Simulation summary

According to MACE-MPA-0 (machine-learned potential), MoVP [P-62m, hexagonal] (remark: without LO-TO splitting) has an ω_max(Γ) of 433 cm^-1. At the PET-OMat-S (machine-learned potential) level, CuAgHgSnS₄ [I-4, tetragonal] shows a formation energy per atom of -0.3 eV atom⁻¹. According to HSE06 hybrid DFT, α-vanadium pentoxide [Pmmn, orthorhombic] (ε_[010] = +4.5%, uniaxial) (remark: doubtful: it relaxed to a cell whose proportions differ from the given one's by over 8%) has a computed minimum direct energy gap of 4.027 eV, an energy relative to the unstrained structure of 8.749 meV per atom and a σ_uniaxial (tensile > 0) of 4.565 GPa. Experiment gives unstrained V2O5 (Pmmn) a smallest direct gap of 2.3 eV (powder, diffuse reflectance). At the r2SCAN+SOC level, Nb₄CN₃ [Amm2, orthorhombic] shows a computed energy band gap of 0.0 eV. According to GGA-PBEsol, Sc₂Co₃Ga [R-3m, rhombohedral] (ε_[1-100] = -1%, uniaxial) (remark: without LO-TO splitting) has an ω_max(Γ) of 352 cm^-1. According to PET-OMat-S (machine-learned potential), La3AlS [Pm-3m] (remark: without LO-TO splitting) has an ω_max(Γ) of 356 cm^-1. According to HISS, SrAlSi2 [P-3m1] (on the lattice of LaAlSi2) (remark: doubtful) has a density of states N(E) averaged over approximately E_F ± 0.2 eV of 0.170 states/eV per atom. At the GGA-PBEsol level, SrHOBr [P6₃mc, hexagonal] (in the unit cell of SrHOCl) shows a static dielectric constant of 6. At the HISS level, Au2AgZn [P4/mmm] (at 8 GPa) shows an average volume per atom of 16 Å^3/atom. At the PET-OMAD-S (machine-learned potential) level, SnZrCl₆ [R-3, rhombohedral] shows an isotropic shear modulus μ (Hill approximation) of 10.12 GPa, a polycrystalline Young's modulus (Hill) of 24.52 GPa, an elastic tensor component C11 of 26.24 GPa, an elastic tensor component C12 of 2.93 GPa, an elastic tensor component C13 of 10.67 GPa and an elastic tensor component C33 of 29.19 GPa. According to r2SCAN meta-GGA, Ti₄NO [P2/m, monoclinic] has a lowest zone-center optical phonon frequency (negative if imaginary) of 171.9 cm^-1. At the r2SCAN meta-GGA level, ScGaAlN₃ [I4mm, tetragonal] (at 10 gigapascals) shows a lowest zone-center optical phonon frequency (negative if imaginary) of 164.6 cm^-1, a directionally averaged lattice thermal conductivity κ_L at 300 K of 9.650 W m-1 K-1, a κ_L perpendicular to c at 300 K of 10.90 W m-1 K-1, a phonon thermal conductivity along the c-axis at 300 K of 7.146 W m-1 K-1 and a κ_l,avg (300 K, no isotope scattering) of 9.673 W m-1 K-1. At the r2SCAN+rVV10 level, Sr₂CrO₂Cl₂ [I4/mmm, tetragonal] (remark: not the ground state) shows an average volume per atom of 18 Å^3/atom. According to SCAN+rVV10, RbLiMgO₂ [C2/m, monoclinic] (remark: doubtful: it includes the strain energy of another functional's geometry) has a formation energy per atom of -2.2 eV atom⁻¹. At the r2SCAN meta-GGA level, Sc₄AsSb₂Bi [P2/m, monoclinic] (biaxially strained by -2.4% in the (001) plane) (remark: without LO-TO splitting) shows an ω_max(Γ) of 271 cm^-1. According to r2SCAN meta-GGA, Ag₂In [C2/m, monoclinic] (in the unit cell of Mg₂In) has a density of states N(E) averaged over approximately E_F ± 0.2 eV of 0.329 states/eV per atom, a free-carrier plasma energy averaged over all directions of 7.572 eV and an orientation-averaged ρλ product of 11.02 10⁻¹⁶ Ω m². According to r2SCAN meta-GGA, Ti₄NbCo [P4/mmm, tetragonal] (shear strain of +4.5% between the [001] and [100] directions) has an average distance from each atom to its closest neighbor of 2.687 Å, a shortest Nb nearest-neighbour distance of 2.871 Å and a distance from Nb to its farthest first-shell neighbor of 3.039 Å. At the DFT-LDA level, KScO₂ [P6₃/mmc, hexagonal] shows a formation energy per atom of -3.1 eV atom⁻¹. At the rSCAN level, TaVC₂ [Pmmn, orthorhombic] (remark: doubtful: it includes the strain energy of another functional's geometry) shows a formation energy per atom of -0.6 eV atom⁻¹. According to vdW-DF-cx, silicon carbide [Imm2, orthorhombic] has a computed energy band gap of 0.2 eV. Experimentally, SiC (4H polytype, P63mc) has a band gap of 3.26 eV. According to GGA-PBEsol, monoclinic wolframite-type copper tungstate ((010) in-plane biaxial strain of +3%, no out-of-plane cell relaxation) (remark: not the ground state) has a magnetization M of 0.2 μ_B/atom. At the HSE06 hybrid DFT level, RhSi₂ [Fm-3m, cubic] shows a computed energy band gap of 0.0 eV. At the GGA-PBEsol level, BaMg2S3 [Immm] (remark: without LO-TO splitting) shows an ω_max(Γ) of 344 cm^-1. According to WC, La4NiAl3 [Pmm2] has a computed energy band gap of 0.0 eV. At the DFT-LDA level, CaCuF₆ [R-3, rhombohedral] (biaxially strained by +1.6% in the (0001) plane) shows a spin polarisation in the vicinity of the Fermi level of 99.15 % and a maximum spin magnetic moment on a single atom of 0.465 μB. At the rev-vdW-DF2 level, NbWRu₆Si₄ [I4/mmm, tetragonal] (at 2 gigapascals) shows an average volume per atom of 13 Å^3/atom. According to r2SCAN meta-GGA, Mg₃Ca [Pm-3m, cubic] has a lowest zone-center optical phonon frequency (negative if imaginary) of 143.3 cm^-1, an electron-phonon coupling parameter of 0.315 and an electron mean free path (EMFP) at 300 K of 13.43 nm. At the HSE06 hybrid DFT level, MgZnLa₄N₄ [Cmmm, orthorhombic] shows a bulk modulus of 100 GPa. At the GGA-PBEsol level, AgLiHgSiS4 [I-4] (on the lattice of AgLiHgSiSe4) shows a lowest zone-center optical phonon frequency (negative if imaginary) of 36.79 cm^-1. According to MACE-MPA-0 (machine-learned potential), MgZn₄Te₅ [I-4, tetragonal] has a bulk modulus of 43 GPa. According to PET-MAD-S 1.6 (machine-learned potential), Ti2Rh [I4/mmm] (+1% biaxial strain in the (100) plane, other dimensions held) has an energy relative to the unstrained structure of 3.128 meV per atom and a half-trace of the in-plane stress tensor (compression negative) of 3.167 GPa. According to DFT-LDA, MgY₂Te₄ [R-3m, rhombohedral] has a lowest zone-center optical phonon frequency (negative if imaginary) of 35.73 cm^-1.